Calculated properties

Formula & Symmetry & System & expt. & Method & Remark & Theoretical E$_{gap}$ [eV] \\
\hline
CoGe$_{4}$Pd & R$\bar{3}$m & - & - & PBEsol & - & 0.00 \\
Al$_{3}$Ir & Cmcm & - & - & HSE06 & - & 0.00 \\
BeSe$_{2}$Zn & Pmc2$_{1}$ & - & - & WC & - & 2.18 \\
HgLi$_{2}$Se$_{2}$ & I4/mmm & - & - & evGW@r2SCAN & - & 2.03 \\
CaCuLaNi & Amm2 & - & - & HSE12s & - & 0.00 \\
In2AlBAs4 & Amm2 & on the lattice of In2AlBP4 & - & HSE06 & - & 0.49 \\
NbNiSi & P-62m & - & - & HSE06 & - & 0.00 \\
Au$_{2}$BrCs$_{3}$ & P4/mmm & - & - & WC & - & 1.66 \\
Gd$_{2}$InOSc & P4/mmm & - & - & HSEsol & not the ground state & 0.00 \\
LiO & C2/m & - & LiO (P63/mmc): optical gap 3.0 eV (powder, 295 K, UV/Vis diffuse reflectance) & HISS & - & 6.42 \\
AgAlO2 & P63/mmc & +0.75% biaxial strain in the (11-20) plane & AgAlO2 (Pna21): optical gap 2.8 eV (give or take 0.1, at an unstated temperature, by diffuse reflectance, on a powder) & M06-2X & - & 6.38 \\
Nb5VN3 & Cm & - & - & r2SCAN & - & 0.00 \\
Cu$_{2}$MgSSe$_{3}$Sn & Cm & - & - & PBEsol & doubtful: the gap is so narrow that the bands may be crossed or inverted & 0.03 \\
Mg2Cd2Se3S & Pmm2 & - & - & HSE06 & - & 1.34 \\
KGaGeSeS3 & P1 & - & - & HSEsol & - & 3.53 \\
InPbSb$_{2}$ & R$\bar{3}$m & - & - & HSE06 & - & 0.00 \\
Al$_{3}$As$_{5}$BGa & R3m & using the InAl$_{3}$BAs$_{5}$ cell parameters & - & HSE06 & - & 0.84 \\
AlAuZr & P$\bar{6}$m2 & - & - & r2SCAN+rVV10 & - & 0.00 \\
F$_{4}$In$_{2}$Sn & I4/mmm & - & - & r2SCAN+rVV10 & - & 0.59 \\
VNiIrPt & Pmmm & - & - & HISS & - & 0.00 \\
Al$_{3}$GaN$_{2}$P$_{2}$ & P3m1 & biaxially strained by +1.5% in the (0001) plane & - & HSE12s & - & 0.21 \\
gamma-InSe & - & - & band gap 1.25 eV (γ, single crystal, 298 K, PL peak energy, exfoliated multilayer flake about 20 nm thick, photoluminescence) & HSE06+D3(BJ) & - & 1.15 \\
BeSe$_{2}$ & Pa$\bar{3}$ & - & - & ωB97X & - & 6.45 \\
SeSiTh & I4/mmm & - & - & TPSS & - & 0.00 \\
CsH$_{4}$RbSi$_{2}$ & P1 & - & - & r2SCAN & - & 2.46 \\
GaLuNb$_{2}$O$_{8}$ & Cm & - & - & WC & - & 3.25 \\
rhombohedral Bi & R-3m & -1.5% uniaxial strain along [1-100] & unstrained Bi (R-3m): smallest direct gap 0.01 eV (0 K, L-point gap of a semimetal, indirect band overlap) & HSE06 & - & 0.00 \\
BaIrO$_{6}$Si & P312 & - & - & HSE06 & doubtful & 0.96 \\
Ag$_{3}$Cl$_{6}$CuNa$_{2}$ & C2 & under biaxial strain of -3.6% in the (100) plane, other dimensions fixed & - & HSE06 & - & 2.70 \\
InLiTe$_{2}$ & P$\bar{3}$m1 & at 4 GPa & InLiTe2 (chalcopyrite, I-42d) at ambient pressure: band gap 1.46 eV & revTPSS & doubtful: the gap is so narrow that the bands may be crossed or inverted & 0.14 \\
IrLaPSi & P4/nmm & - & - & OFR2 & doubtful: the cell isn't fully relaxed & 0.00 \\
As$_{2}$Bi$_{4}$SSe$_{3}$ & Cm & - & - & HSE06 & - & 0.59 \\